trigonal RhRu₂(101̄0) surface (space group P3̄m1, no. 164), 11.7 Å thin film; PW91; average DOS within approximately ±0.2 eV of the Fermi level: 1.310 states/eV per atom
InGa2PSb2 (space group Imm2), (010) surface, 6.4 Å film; hybrid DFT (HSE06) (remark: doubtful: the step to a band edge, which was taken from another method's bands, may not hold here); work function φ: 4.7 eV
tetragonal Sr₂ZrTiO₆ (space group I4/m, no. 87); DFT (PBEsol); unit cell dimension a: 5.618 Å; unit-cell edge length c: 8.085 Å; density: 5.340 g/cm³; ⟨dNN⟩: 2.099 Å; shortest interatomic contact: 1.960 Å
trigonal MgCd₂Zn₃O₆ (space group P3m1, no. 156), Ag atom occupying a Cd lattice site (site 2 of 2), 1 of 6 replaced; PW91 (remark: doubtful: the moment doesn't fit the electron count, so bands are partly filled on this k-mesh); calculated ε(lowest unoccupied) − ε(highest occupied): 0.000 eV
Ta (space group Im-3m), (110) surface, 7.0 Å film; DFT (LDA); average DOS within approximately ±0.2 eV of the Fermi level: 1.358 states/eV per atom
monoclinic ZrTiCu₂ (space group Cm, no. 8), Ag atom occupying a Ti lattice site (6-fold site), 16.7% Ag substitution; DFT (PBEsol); unit cell dimension a: 6.203 Å; lattice parameter b: 8.246 Å; unit-cell edge length c: 4.921 Å; average bond length at the dopant site (6 nearest neighbors): 2.710 Å; volumetric strain based on volume per atom: -0.031 %
rhombohedral SnSb₂S₂Te₂ (space group R3m, no. 160), nanosheet, thickness of 2 layers; hybrid DFT (HSE06) (remark: doubtful: the step to a band edge, which was taken from another method's bands, may not hold here); calculated smallest valence-to-conduction band gap at the same k-point: 0.279 eV
tetragonal Fe₂Co₃(001) surface (space group I4/mmm, no. 139), 7.1 Å thin film; DFT (PBEsol); magnetization M: 2.1 Bohr magnetons per atom
orthorhombic TiTaSi₄ (space group Amm2, no. 38), neutral Ta-on-Si antisite defect (site 3 of 4), 30-atom cell, chemical potentials of the pure elements; DFT (PBEsol); formation energy E_f: 1.5 eV
orthorhombic In₂ClBr (space group Amm2, no. 38); rev-vdW-DF2; wavenumber of the lowest-lying optical phonon at the Brillouin zone centre (negative if imaginary): 20.95 cm^-1
Ga2B4GeP5 (space group Cm), middle pair; DFT (PBEsol) (remark: doubtful); net spin magnetisation per cell: 0.160 μB; maximum spin magnetic moment on a single atom: 0.030 μB; pair interaction energy (negative = attractive): -0.608 eV
tetragonal In₃PSb₂(100) surface (space group I4̄m2, no. 119), 6.8 Å thin film; PET-OMAD-S (machine-learned potential); surface energy γ: 0.5 J/m²
trigonal ScGe₂SbTe₅ (space group P3m1, no. 156), Cl atom occupying a Te lattice site (next to 3 Ge and 3 Sb), 1 of 20 replaced; rev-vdW-DF2; unit cell dimension a: 4.187 Å; unit-cell edge length c: 17.21 Å; average bond length at the dopant site (6 nearest neighbors): 3.130 Å; volumetric strain based on volume per atom: -0.356 %
MgZn3Sn2O8 (space group R-3m); rigid-ion Morse (force field); Debye temperature ΘD from the average sound velocity: 425.2 K
tetragonal Sr₂AgO₄(001) surface (space group I4/mmm, no. 139), 6.2 Å thin film; MACE-MPA-0 (machine-learned potential); surface energy γ: 0.6 J/m²
trigonal Co₂RuAl₃ (space group P3̄m1, no. 164); AM05; average DOS within approximately ±0.4 eV of the Fermi level: 0.355 states/eV per atom; excess enthalpy over a mechanical mixture of Pm3̄m RuAl and Pm3̄m CoAl: -11.96 meV per atom
tetragonal BaSrBi₅Sb (space group P4/mmm, no. 123); MACE-MPA-0 (machine-learned potential); heat of formation: -0.5 eV per atom
CdAs2O6 (space group P-31m); MACE-MPA-0 (machine-learned potential); V/N: 12 A^3/atom [experiment: volume = 10.91 Å³/atom (293 K, diffraction)]
orthorhombic LiNbO₂ (space group Cmcm, no. 63), N atom occupying an O lattice site, 25% N doping, -1% biaxial strain in the (112̄0) plane; DFT (PBEsol) (remark: doubtful); net spin magnetisation per cell: 0.152 μB; maximum spin magnetic moment on a single atom: 0.050 μB
tr3-CaSi₂(101̄1) surface, 9.7 Å thin film; DFT (PBEsol); surface energy γ: 1.0 J/m²
monoclinic Al₇InGa₂As₄Sb₆ (space group Pm, no. 6); PET-MAD-S 1.6 (machine-learned potential); VRH shear modulus G: 30.80 GPa; VRH Young's modulus: 78.05 GPa; highest Gamma-point phonon wavenumber of the calculated cell: 363.6 cm^-1; excess enthalpy over a mechanical mixture of Cm In₄GaAs₂Sb₃ and Cm Al₄GaAs₂Sb₃: 4.238 meV per atom; Poisson's ratio (Voigt–Reuss–Hill average): 0.267; empirically estimated Vickers hardness: 4.651 GPa
A15 Mo₃Os (space group Pm3̄n, no. 223), neutral interstitial O atom, in the osmium-rich limit, using a cell of 32 atoms; DFT (r2SCAN); formation energy E_f: -0.1 eV
Al₃GaTeSeS₂, nanosheet; DFT (r2SCAN) (remark: doubtful); E_vac − E_VBM: 5.2 eV
trigonal Ga₂SeS (space group P3m1, no. 156), I atom occupying a Se lattice site (site 1 of 2), 1 of 8 replaced; PBEsol+D3 (remark: doubtful: the moment doesn't fit the electron count, so bands are partly filled on this k-mesh); calculated largest Eg near the Fermi energy: 0.552 eV; calculated ε(lowest unoccupied) − ε(highest occupied): 0.000 eV
WS2, neutral S-on-W antisite in a sheet, 36-atom cell; DFT (PBE); calculated largest Eg near the Fermi energy: 0.611 eV; calculated ε(lowest unoccupied) − ε(highest occupied): 0.458 eV
tetragonal ZrNi₄As₂ (space group P4₂/mnm, no. 136); DFT (PBEsol); V/N: 13 A^3/atom
gamma-GaSe (space group R3m); rev-vdW-DF2; V/N: 25 A^3/atom [experiment: GaSe (P63/mmc): volume = 24.13 Å³/atom (diffraction)]
Zr2N (space group P42/mnm); rev-vdW-DF2; average DOS within approximately ±0.2 eV of the Fermi level: 0.541 states/eV per atom
LaCoO3 (space group R-3c); DFT (LDA); unit cell dimension a: 5.351 Å; unit-cell edge length c: 12.72 Å; density: 7.767 g/cm³; ⟨dNN⟩: 1.993 Å; mean separation ⟨d⟩ between lanthanum and its 9 closest neighbors: 2.553 Å [experiment: a = 5.446, c = 13.21 Å (rhombohedral perovskite, powder, from acetate gel, fired at 600 C, XRD), density = 7280 kg/m³ (298 K, theoretical density from lattice constants)]
K5Cl3Br2 (space group R-3m), (11-20) surface, 9.0 Å film; DFT (PBEsol); E_vac − E_VBM: 5.7 eV
TiSn2Se6 (space group P-3m1), In substituting for Sn, 1 in 8; PET-OMat-S (machine-learned potential) (remark: doubtful: it includes the strain energy of another functional's geometry); substitution energy: 0.5 eV
trigonal In₂Ga₆Se₅S₃ (space group P3m1, no. 156); hybrid DFT (HSE06); calculated largest Eg near the Fermi energy: 1.466 eV; calculated ε(lowest unoccupied) − ε(highest occupied): 1.466 eV